Mg5C (R-3m) | r2SCAN+D3(BJ) | volume: 19.5 Å³ per atom
GeS2 (I-42d) | evGW@r2SCAN | calculated smallest direct gap: 4.801 eV
NiSn (P63/mmc), using the IrSn cell parameters | HSE06 | net magnetic moment: 0.13 μB per atom
3R-NbSe2 (R3m), -1% uniaxial strain along [11-20] | rVV10 | lowest optical phonon at the zone centre (negative if imaginary): 123.2 cm⁻¹
SnGe (Pmna) | r2SCAN+D3(BJ) | volume: 28.3 Å³ per atom
BaRaSe2 (Pmmn), 2 + 2 superlattice | PBEsol (remark: doubtful) | mean electron effective mass: 0.41 electron masses
CaAl2C2 (P-3m1) | HSE06 (remark: doubtful: it includes the strain energy of another functional's geometry) | formation energy: -0.30 eV per atom
Al3NAs2 (I-4m2), +1.5% (001) biaxial strain | GLLB-SC | calculated smallest direct gap: 1.454 eV
rhombohedral LaCuO3, uniaxially strained by +2.4% along [11-20] | PBEsol | lowest optical phonon at the zone centre (negative if imaginary): 89.55 cm⁻¹
L12 Ni3Ge | r2SCAN | lattice constant a: 3.533 Å | density: 9.368 g/cm³ | mean distance to the nearest neighbour: 2.498 Å | mean distance from Ge to its 12 nearest neighbours: 2.498 Å [experiment: a = 3.56 Å (L1_2)]
Al4PAs3 (Amm2) | GFN1-xTB (tight binding) | elastic Debye temperature: 352.3 K
CsKLiP (R3m) | HSE06 | calculated smallest direct gap: 0.278 eV
As2Se3 (arsenic(III) selenide) (R-3m) | HSE06+D3 | calculated smallest direct gap: 0.906 eV [experiment: As2Se3 (phase not stated): smallest direct gap 2.2 eV (single crystal, optical absorption and photoconduction)]
Mg3HgSe4 (P-43m) | LDA (VWN) | hole mass (harmonic mean over directions): 0.330 m_e
Sc3S4 (I4/mmm) | PET-MAD-S 1.6 (machine-learned potential) | lowest optical phonon at the zone centre (negative if imaginary): 139.0 cm⁻¹
Co2NiAl3 (C2/m) | LDA (remark: doubtful: it includes the strain energy of another functional's geometry) | formation energy: -0.49 eV per atom
NbMoSeTe3 (P3m1), +3% biaxial strain in the (0001) plane, other dimensions held | optB86b-vdW (remark: doubtful: a missing or small moment may come from starting with too little spin, or none) | net magnetic moment: 0.00 μB per atom
Pt3Cd (P4/mmm) | r2SCAN | resistivity at 300 K: 14.8 μΩ cm
CdZnGe2Bi4 (I-4) | PBEsol (remark: without LO-TO splitting) | highest zone-center phonon frequency: 185 cm⁻¹
HfSn4Se10 (P-3m1) | optB88-vdW | hole mass (harmonic mean over directions): 0.776 m_e
CdZn2S3 (P3m1), ε_biax = +2.4% in the (11-20) plane, all other strains zero | PBEsol | mean distance to the nearest neighbour: 2.386 Å | shortest distance from S to its first shell of neighbours: 2.350 Å | longest distance from S to its first shell of neighbours: 2.561 Å
rhombohedral perovskite lanthanum gallium oxide, uniaxially strained by -1% along [0001] | r2SCAN | lattice constant a: 5.553 Å | lattice constant c: 13.22 Å | density: 7.242 g/cm³ | mean distance to the nearest neighbour: 2.066 Å | shortest distance from Ga to its first shell of neighbours: 1.977 Å | longest distance from Ga to its first shell of neighbours: 1.977 Å [experiment: unstrained LaGaO3 (high-temperature, LaAlO3 type, R-3c): a = 5.579, c = 13.54 Å (high-temperature phase, hexagonal axes); unstrained LaGaO3 (perovskite, Pnma): density 7.208 g/cm³ (from unit-cell volume)]
Ca3ZnO4 (Pm) | PBEsol (remark: doubtful) | hole mass (harmonic mean over directions): 1.586 m_e
Ba2BN2Cl (R-3m) | PET-OMAD-S (machine-learned potential) | formation energy: -1.49 eV per atom
K2PtSeS (C2/c) | PBEsol | mean electron effective mass: 0.54 electron masses
GaSc3AlN5 (P1) | PBEsol | transverse speed of sound in a polycrystal: 3.659 km/s | elastic Debye temperature: 523.5 K
ZnMnO3 (R-3) | r2SCAN | density: 5.751 g/cm³ | mean distance to the nearest neighbour: 1.907 Å | lattice constant a: 4.948 Å | lattice constant c: 13.76 Å | mean distance from the Zn site to its 6 nearest neighbours: 2.122 Å [experiment: a = 4.965, c = 13.8 Å (ilmenite, 298 K)]
AgTaCl6 (R-3), +0.75% (0001) biaxial strain | PET-OMAD-S+D3(BJ) (machine-learned potential) (remark: without LO-TO splitting) | highest zone-center phonon frequency: 373 cm⁻¹
CaAl2O4 (calcium monoaluminate) (P21/m), -1.6% (001) biaxial strain | SevenNet-0 (machine-learned potential) | volume: 10.4 Å³ per atom [experiment: unstrained CaAl2O4 (P21/c): volume 12.73 Å³/atom (diffraction)]
Mg3Sc4Zr (P4/mmm) | HISS | calculated band gap: 0.00 eV
CaMg2P2 (P-3m1), -3.6% uniaxial strain along [0001], other dimensions held | PBEsol+D3(BJ) | energy relative to the unstrained cell: 9.119 meV/atom | uniaxial stress, positive in tension: -4.037 GPa
BaCuSi (P-6m2) | HSE06 | density of states within about 0.2 eV of the Fermi level: 0.431 states/eV per atom | mean Fermi velocity: 5.976 10⁵ m/s